First-principles data

ScNbF7 (P21) by r2SCAN+rVV10 -> calculated energy gap 1.5 eV
Hg2GeTe4 (I-4) by r2SCAN+rVV10 -> total magnetic moment per atom 0.0 μB/atom
CoAlCrBSe6 (R3) by r2SCAN+rVV10 (remark: the magnetic order is undecided) -> total magnetic moment per atom 0.2 μB/atom
Fe4Y3Ge2Si4 (Cmmm) by r²SCAN -> formation enthalpy -0.6 eV/atom
TaLaBaO5 (P21/c) by r²SCAN -> formation enthalpy -3.4 eV/atom
BiMn6Ba4SbAs6 (Immm) by r²SCAN -> compression modulus 47 GPa
murdochite (Cu6PbO8) by r2SCAN+U -> volume per atom 13 Å³ per atom
WMn2O4 (Fd-3m) by r2SCAN+U -> density ρ 6.93 g/cm³, energy above the lowest-energy combination of other phases 212 meV per atom
Cu6Sn (R-3) by r²SCAN -> total magnetic moment per atom 0.0 μB/atom
FeRu2B (P63/mmc), (21-30) surface by r²SCAN -> surface formation energy 2.8 J m-2
Al5AuSi4 (I4/mmm) by r²SCAN -> volume per atom 16 Å³ per atom
V3Se4 (C2/m) by r2SCAN+rVV10 -> calculated energy gap 0.0 eV
Cs3Li2Al3TiF18 (R3m) by r²SCAN -> density ρ 3.28 g/cm³, E_coh 4.94 eV/atom
Ge3WN6 (P21/m) by r²SCAN -> formation enthalpy -0.2 eV/atom
BiCuSb2 (P-3) by r2SCAN+rVV10 -> density ρ 7.91 g/cm³, energy above the lowest-energy combination of other phases 77 meV per atom, E_coh 3.00 eV/atom, density of states at the Fermi energy 0.24 per eV per atom
CrMgN2 (R-3m) by r²SCAN -> volume per atom 9 Å³ per atom
Mn2LaSi2 (I4/mmm) by r²SCAN -> maximum local moment m_max 3.53 Bohr magnetons, saturation magnetisation μ_0M_s 0.00 T, spin polarization ratio at the Fermi energy (absolute value) 0.00 %, energy of the lowest non-ferromagnetic order relative to the ferromagnetic state -127 meV per magnetic atom; vs experiment: ordered moment = 2.74 μB (for Mn, 4.2 K, neutron powder diffraction), net moment = 0.688 μB/atom (give or take 0.08, the ferromagnetic component of a canted order, at 3 K, by neutron diffraction, on a powder)
BeB9O13(OH)3 (P1) by r²SCAN -> density ρ 2.97 g/cm³, energy above the lowest-energy combination of other phases 35 meV per atom, E_coh 6.19 eV/atom
IrKO4 (I41/a) by r²SCAN -> total magnetic moment per atom 0.0 μB/atom
D019 GaFe3 by r²SCAN -> maximum local moment m_max 2.61 Bohr magnetons, saturation magnetisation μ_0M_s 1.76 T, spin polarization ratio at the Fermi energy (absolute value) 22 %, energy of the lowest non-ferromagnetic order relative to the ferromagnetic state 61 meV per magnetic atom; vs experiment: GaFe3 (Fm-3m): ordered moment = 1.5 μB (for Fe, 298 K, site A)
Au2Sr3O4 (Pnnm) by r²SCAN -> density ρ 7.33 g/cm³, energy above the lowest-energy combination of other phases 70 meV per atom, E_coh 4.65 eV/atom
Zn4Pd3Co (Im-3m), treated as non-magnetic by r²SCAN -> volume per atom 13 Å³ per atom
zinc zirconate (ZnZrO3) (R3c) by r²SCAN -> density ρ 5.82 g/cm³, energy above the lowest-energy combination of other phases 87 meV per atom, E_coh 5.95 eV/atom
Ga6Se (P-1) by r²SCAN -> formation enthalpy -0.1 eV/atom